| Formula | Symmetry | Case | Method | Remark | Result | observed |
|---|---|---|---|---|---|---|
| Co10LaNd | Pmmm | -1.5% biaxial strain parallel to (100) | MACE-MPA-0 (machine-learned potential) | - | energy difference ΔE with respect to the unstrained lattice 3.454 meV per atom; ⟨σ∥⟩ (tension positive) -2.647 GPa | - |
| CoIr2Ru3 | P-3m1 | uniaxial strain ε = -1.5% along [0001] | PBEsol | - | total magnetic moment per atom 0.19 Bohr magnetons per atom | - |
| BaHfAsBi | R3m | - | PBE | - | calculated density 8.176 g/cm^3; mean NN distance 2.971 Å; lattice constant a 4.228 Å; lattice parameter c 23.61 Å; ⟨dNN⟩ (As site, 3-fold coordination) 2.777 Å | - |
| Ti2Mo2CN3 | Pmm2 | - | PBE | - | DOS near EF (about ±0.2 eV) 0.568 states/eV per atom | - |
| CaF2 | Fm-3m | +1% biaxial strain in the (111) plane | r2SCAN | - | static relative permittivity 7.5 | unstrained CaF2 (fluorite, Fm-3m): static permittivity = 6.81 (at 1 MHz) |
| NiCo3Si4 | P21 | - | LDA | doubtful: the average over energy may be far from the value at the Fermi level itself, and can even change the other way | DOS near EF (about ±0.4 eV) 0.366 states/eV per atom | - |
| ScAl2BN4 | P3m1 | on the lattice of GaAl2BN4 | rev-vdW-DF2 | doubtful | DOS near EF (about ±0.2 eV) 0.080 states/eV per atom | - |
| CrZr3N4 | C2/m | at a pressure of 10 GPa | PBEsol | - | DOS near EF (about ±0.4 eV) 0.368 states/eV per atom | - |
| MoWS4 | Pm | +1.5% biaxial strain parallel to (001) | HSE06@PBE | - | calculated lowest direct band-gap energy E_dir 2.147 eV | unstrained MoWS4 (alloy, P63/mmc): smallest direct gap = 1.92 eV (80 K, reflectance) |
| TiZrSi2 | Pmn21 | - | TPSS | doubtful: it includes the strain energy of another functional's geometry | formation energy -0.90 eV atom⁻¹ | - |
| NbTi7N8 | C2/m | - | PBE | doubtful: it includes the strain energy of another functional's geometry | formation energy -1.60 eV atom⁻¹ | - |
| GaInAsSb | P3m1 | - | PET-MAD-S 1.6 (machine-learned potential) | - | average volume per atom 28.8 Å³/atom | - |
| FeY2NaO6 | R-3 | under uniaxial strain of +3% in the [0001] direction, other dimensions fixed | PBEsol | - | total magnetic moment per atom 0.30 Bohr magnetons per atom | - |
| Zn5S3SeTe | Imm2 | - | PBEsol | - | electron effective mass 0.13 mₑ | - |
| AlGaN2 | P3m1 | uniaxial strain ε = +3.6% along [1-100] | HSE06@PBE | - | calculated lowest direct band-gap energy E_dir 3.627 eV | - |
| WTa | Cmmm | - | LDA | - | average volume per atom 16.1 Å³/atom | - |
| Hg8PdV3 | P4/mmm | - | PBE | - | spin polarisation in the vicinity of the Fermi level 32.60 %; highest spin magnetic moment among all atomic sites 2.793 μ_B | - |
| MoSi2-type AlCr2 | - | - | r2SCAN | - | DOS near EF (about ±0.2 eV) 0.779 states/eV per atom; average Fermi velocity 2.993 10⁵ m/s | - |
| Ga2PAs | P3m1 | on the lattice of In2PAs | PET-OMAD-S (machine-learned potential) | - | c44 28.14 GPa; isotropic Poisson ratio (VRH) 0.049; vL (polycrystal) 4.089 km s⁻¹; shear sound speed (polycrystalline) 2.816 km s⁻¹; Debye temperature ΘD from the average sound velocity 304.9 K | - |
| Al5Co | P2/m | - | PET-OMat-S (machine-learned potential) | without LO-TO splitting | highest optical phonon frequency at Γ 395 cm-1 | - |
| GaCuC2O6 | R-3 | in the CuInC2O6 lattice | PBE | - | calculated lowest direct band-gap energy E_dir 0.670 eV | - |
| RuCoSi4 | R-3m | at 1.5 GPa | PBEsol | - | average volume per atom 13.5 Å³/atom | - |
| fluorite CdF2 | Fm-3m | - | PW91 | - | calculated lowest direct band-gap energy E_dir 3.451 eV | smallest direct gap = 8.7 eV |
| Ti2SnPb3O9 | Cmmm | - | MACE-MPA-0+D3(BJ) (machine-learned potential) | - | average volume per atom 12.8 Å³/atom | - |